Computed values

## WAl4 [Cm], +1% biaxial strain in the (010) plane
PBEsol results
calculated band-gap energy: 0.00 eV

## Ge2As2Te5 [P-3m1, trigonal], uniaxial strain ε = +0.5% along [11-20]
HSE06@PBE results
calculated band-gap energy: 0.53 eV

## Sr2SnGeF8 [P4mm]
MS2 results
calculated band-gap energy: 3.77 eV

## CsLaS2 [R-3m], +2% biaxial strain in the (0001) plane
HSE06@PBE results
calculated band-gap energy: 3.37 eV

## W2MoSi6 [C2/m, monoclinic], uniaxial ε_[100] = +1.5%, ε⊥ = 0
PBEsol results
calculated band-gap energy: 0.00 eV

## thallium indium disulfide-II, shear strain of +2.25% between the [0001] and [11-20] directions
HSE06@PBE results
calculated band-gap energy: 0.97 eV
experiment: unstrained TlInS2 (C2/c): band gap = 2.2 eV (indirect)

## ideal beta-cristobalite GeO2 [Fd-3m]
GW (G0W0@PBE) results
calculated band-gap energy: 5.89 eV
experiment: GeO2 (rutile, P42/mnm): band gap = 4.6 eV (single crystal, spectroscopic ellipsometry)

## tungsten mononitride (WN) [P6_3mc, hexagonal], uniaxial strain ε = +1% along [0001]
PBEsol results
calculated band-gap energy: 0.00 eV

## tetragonal zircon BiVO4 [I41/amd], -2.4% uniaxial strain along [110]
PBE results
calculated band-gap energy: 2.63 eV

## wurtzite gallium antimonide [P6_3mc, hexagonal]
HSE06 results
calculated band-gap energy: 0.63 eV
experiment: GaSb (P63mc): band gap = 0.84 eV (nanostructure, monochromated valence EELS onset)

## W3MoS4Se4 [Pmm2, orthorhombic], +2% (010) biaxial strain
HSE06@PBE results
calculated band-gap energy: 0.92 eV

## InGaNSb [Pm, monoclinic]
SCAN results
calculated band-gap energy: 0.00 eV

## Pb3SeTe2 [P3m1, trigonal]
HSE06 results
calculated band-gap energy: 0.78 eV

## LuSc3Ga2Al2O12 [R3, rhombohedral], uniaxial ε_[0001] = +2.4%, ε⊥ = 0
PBEsol results
calculated band-gap energy: 4.00 eV

## cuprite cuprous oxide, +2.4% (111) biaxial strain
HSEsol results
calculated band-gap energy: 1.98 eV
experiment: unstrained Cu2O (cuprite, Pn-3m): band gap = 2.15 eV (time-resolved two-photon photoemission)

## B2NAs [P-4m2, tetragonal], uniaxial ε_[001] = -1.5%, ε⊥ = 0
HSEsol results
calculated band-gap energy: 0.61 eV

## Ca2TiSnO6 [P4/mmm, tetragonal]
PW91 results
calculated band-gap energy: 1.85 eV

## Pt2Pd3Ge2Sn3 [P3m1, trigonal]
MS2 results
calculated band-gap energy: 0.00 eV

## GST (Ge2Sb2Te5) [Cm, monoclinic], uniaxial strain ε = +2.4% along [010]
HSEsol results
calculated band-gap energy: 0.00 eV
experiment: unstrained Ge2Sb2Te5 (amorphous): optical gap = 0.7 eV (optical absorption)

## Li3Ag2F5 [Immm, orthorhombic], -0.8% (001) biaxial strain
PBEsol+D3(BJ) results
calculated band-gap energy: 0.78 eV

## orthorhombic silicon disulfide [Ibam, orthorhombic]
HSE06@PBE results
calculated band-gap energy: 3.70 eV

## SrPbSn [P6_3/mmc, hexagonal]
HSEsol results
remark: doubtful: the step to a band edge, which was taken from another method's bands, may not hold here
calculated band-gap energy: 0.00 eV

## Sc2In3AlN6 [Pmm2], at 8 GPa
PBEsol results
calculated band-gap energy: 1.18 eV

## hexagonal boron nitride, uniaxial strain ε = +1% along [11-20]
HSE06@PBE results
calculated band-gap energy: 4.78 eV
experiment: unstrained BN (hexagonal, P63/mmc): band gap = 6.4 eV (approximate)

## MoAsI [Pnma, orthorhombic], -0.5% (001) biaxial strain
PBE+D3(BJ) results
calculated band-gap energy: 0.00 eV

## rhombohedral KNbO3 [R3m], +1.6% biaxial strain in the (0001) plane
GW (G0W0@PBE) results
calculated band-gap energy: 4.05 eV

## HfZrO4 [P-4m2], -1% biaxial strain in the (001) plane
HSE06@PBE results
calculated band-gap energy: 6.35 eV

## LiNbO3-type magnesium titanate [R3c, rhombohedral]
HSEsol results
calculated band-gap energy: 4.99 eV
experiment: MgTiO3 (geikielite, R-3): band gap = 3.7 eV

## tetragonal perovskite lead titanate
HSE06 results
calculated band-gap energy: 3.00 eV

## hexagonal CsMgCl3 [P63/mmc], -3% biaxial strain in the (0001) plane
LDA results
calculated band-gap energy: 5.56 eV
experiment: unstrained CsMgCl3 (P63/mmc): band gap = 8.5 eV

## NaAuRe2O8 [I-4, tetragonal], at 4.5 GPa
PBE results
calculated band-gap energy: 1.09 eV

## K3Cl2Br [I4/mmm]
HSE06@PBE results
calculated band-gap energy: 5.96 eV